compound  space group  case  theory  result  measured
carbon dioxide  Pbcn  P = 4.5 GPa  r2SCAN+D3(BJ)-ATM  volume 11.3 Å³/atom  CO2 (Pa-3) at ambient pressure: volume = 14.82 Å³/atom (150 K, diffraction)
Nb-Cr-Pt compound NbCrPt<sub>6</sub>  P4/mmm  -  r²SCAN  formation energy -0.53 eV/atom  -
Al<sub>5</sub>As<sub>2</sub>Sb<sub>3</sub>  R-3m  -  GGA-PBEsol  volume 21.1 Å³/atom  -
hafnium zirconium selenide (Hf<sub>4</sub>ZrSe<sub>10</sub>)  -  2D sheet, +3% in-plane biaxial strain  GGA-PBEsol  hole mass (harmonic mean over directions) 0.178 m_e; energy relative to the unstrained cell 17.71 meV/atom; mean in-plane stress, positive in tension 2.235 N/m  -
V-Pt-Zn compound VPt<sub>3</sub>Zn<sub>2</sub>  P4/mmm  (001) in-plane biaxial strain of +0.8%  GGA-PBEsol  density of states within about 0.2 eV of the Fermi level 0.526 states/eV per atom; energy relative to the unstrained cell 1.648 meV/atom; mean in-plane stress, positive in tension 2.235 GPa  -
CdI2-type hafnium disulfide  -  uniaxially strained by +2% along [0001], zero transverse strain  r2SCAN+D3(BJ)  hole mass (harmonic mean over directions) 0.818 m_e; energy relative to the unstrained cell 0.754 meV/atom; uniaxial stress, positive in tension 0.643 GPa  -
Cs4Te3Se  Pm  -  TASK  calculated band gap 1.93 eV  -
Fe-Co-Ni compound FeCo<sub>10</sub>Ni  Pmm2  -  PBEsol+DMFT  calculated band gap 0.00 eV  -
Mg<sub>2</sub>Ti<sub>4</sub>CN  P-3m1  -  rMS-RPBEl  volume 15.3 Å³/atom  -
Pt-Cu-Al compound Pt<sub>4</sub>CuAl<sub>3</sub>  P2/m  cell parameters taken from Ag<sub>4</sub>CuAl<sub>3</sub>  GGA-PBEsol  bulk modulus 119 GPa  -
Ba3MnSb2O6  P-3m1  at 6 GPa  r²SCAN  change in volume -6.441 %  -
Ga<sub>2</sub>BPAs<sub>2</sub>  Imm2  (001) in-plane biaxial strain of +3%  HSE  longest distance from B to its first shell of neighbours 2.173 Å; strain normal to the (001) plane -2.080 %  -